Calculated properties

B1 Ga1 N2 in No. 187 (at 1 GPa) was studied in HSE06+D3, where its electron band mass equals 0.68 m_e. C<sub>7</sub>H<sub>7</sub>NO<sub>2</sub>Se<sub>4</sub> in No. 14 was studied in r²SCAN+rVV10 (remark: doubtful), where its electron band mass equals 3.13 m_e. Within HSE, ordered MgSe<sub>0.125</sub>Te<sub>0.875</sub> in No. 25 is found to have an electron band mass of 0.21 m_e. Within GGA-PBEsol, Cl6 Pd1 Sr1 in No. 166 (remark: doubtful) is found to have an electron band mass of 0.28 m_e. C<sub>13</sub>H<sub>10</sub>N<sub>4</sub>Te<sub>5</sub> in No. 5 (-1.5% biaxial strain in the (010) plane) was studied in r²SCAN+D3(BJ), where its electron band mass equals 2.90 m_e. carbon dioxide in No. 136 was studied in HSE12, where its electron band mass equals 0.70 m_e. Ag2CdSnSTe3 in Cm (Cm order with 50% unlike pairs) was studied in LAK, where its electron band mass equals 0.10 m_e. Within HISS, C<sub>9</sub>H<sub>5</sub>N in No. 2 (at 1 GPa) (remark: doubtful) is found to have an electron band mass of 2.04 m_e. SiGeO4 in Cmmm was studied in r²SCAN, where its electron band mass equals 0.36 m_e. Within GGA-PBEsol, Ba2 O6 Sn1 Ti1 in No. 225 is found to have an electron band mass of 0.47 m_e. As measured, CdSe (F-43m) has an electron mass of 0.119 m_e (film, doped, 10.5 nm, 4.2 K, cyclotron resonance). Within GLLB-SC, sphalerite-type cadmium selenide (+2.25% uniaxial strain along [111]) is found to have an electron band mass of 0.09 m_e. Within GGA-PBEsol, Fe2 O12 Te3 in No. 14 (remark: not the ground state) is found to have an electron band mass of 1.60 m_e. AgScS2 in P3m1 was studied in r²SCAN, where its electron band mass equals 0.93 m_e. Within SCC-DFTB+LJ (tight binding), C<sub>24</sub>H<sub>28</sub>N<sub>2</sub>O<sub>4</sub> in No. 15 (at 1 GPa) is found to have an electron band mass of 4.11 m_e. Within DFT-LDA, C<sub>9</sub>H<sub>9</sub>ClO<sub>3</sub> in No. 4 is found to have an electron band mass of 5.16 m_e. As2 S1 Se2 in No. 12 was studied in r²SCAN+D4, where its electron band mass equals 0.18 m_e. Cs1 I6 Ta1 in No. 12 was studied in r²SCAN, where its electron band mass equals 1.14 m_e. Within HSE, Ag1 Cd2 Ga1 S4 in No. 121 is found to have an electron band mass of 0.18 m_e. Within r²SCAN, Zn2HgS2Te in I-4m2 (at 3 GPa) is found to have an electron band mass of 0.12 m_e. red lead in No. 55 was studied in SOGGA11, where its electron band mass equals 0.57 m_e. gallium dibromide in No. 12 (at 3 GPa) was studied in rev-vdW-DF2, where its electron band mass equals 0.30 m_e. Within r²SCAN, Ag1 Al1 Cd2 Se4 in No. 8 is found to have an electron band mass of 0.13 m_e. half-Heusler TiPtGe (-1.2% biaxial strain in the (110) plane) was studied in TASK (remark: doubtful), where its electron band mass equals 0.58 m_e. Ca1 Pb2 Te3 in No. 71 (on the lattice of CaSn2Te3) was studied in TASK (remark: doubtful), where its electron band mass equals 0.17 m_e.